Simulation summary

crystal & symmetry & case & theory & remark & result & expt. \\
\hline
TiNbN & P4/nmm & - & HISS & - & cell volume per atom 12.5 Å³/atom & - \\
Al4NP2As & Pmm2, orthorhombic & +0.5% [001] uniaxial strain & r²SCAN & doubtful & average high-frequency dielectric constant 7.671; mean long-wavelength refractive index 2.770 & - \\
Ag4PdSr & P-6m2, hexagonal & -1% (10-10) biaxial strain & r²SCAN & without LO-TO splitting & top zone-centre optical mode 206 1/cm & - \\
hP12-WB2 & P6_3/mmc, hexagonal & - & r2SCAN+rVV10 & - & cell volume per atom 9.1 Å³/atom & volume 8.91 Å³/atom (diffraction) \\
Se2S & C2, monoclinic & +1.2% (010) biaxial strain & MACE-MPA-0+D3(BJ) (machine-learned potential) & - & cell volume per atom 28.1 Å³/atom & - \\
TeSe2 & Cmmm, orthorhombic & - & RPA@r2SCAN & - & ΔHf 0.14 eV/atom & - \\
SnCuNiMg & F-43m, cubic & - & HSE03 & - & single-crystal elastic constant C44 73.86 GPa; ν (Hill average) 0.314; speed of sound (longitudinal, polycrystalline) 4.727 km/s; S-wave velocity of the polycrystalline material 2.462 km/s; Debye temperature ΘD from the average sound velocity 331.6 K & - \\
Ta2IrCo5 & Amm2 & - & r²SCAN & - & D(E) averaged from about 0.2 eV below to about 0.2 eV above EF 0.756 states/eV per atom & - \\
BiScSr2O6 & R-3, rhombohedral & keeping the Ba2ScBiO6 lattice & DD-RSH-CAM & - & computed direct band gap 4.578 eV & - \\
BaBSe3 & P1, triclinic & - & PBEsol & without LO-TO splitting & top zone-centre optical mode 812 1/cm & - \\
ZnB2O4 & C2/c, monoclinic & - & LDA & - & average electron effective mass 0.58 m_0 & - \\
InYS3 & Cm, monoclinic & - & PET-OMat-S+D3(BJ) (machine-learned potential) & - & cell volume per atom 24.9 Å³/atom & - \\
AlPt3 & Pm-3m, cubic & +1.6% (110) biaxial strain & r2SCAN-L & - & cell volume per atom 15.3 Å³/atom & - \\
Au2GeTe3 & Cmc2_1, orthorhombic & - & vdW-DF-cx & - & D(E) averaged from about 0.4 eV below to about 0.4 eV above EF 0.401 states/eV per atom & - \\
AlKO2 & P6_3/mmc, hexagonal & - & B1WC & - & computed direct band gap 6.175 eV & - \\
ordered Sn0.25Si0.25Ge0.5 & Pm, monoclinic & - & HSE06 & - & cell volume per atom 25.0 Å³/atom & - \\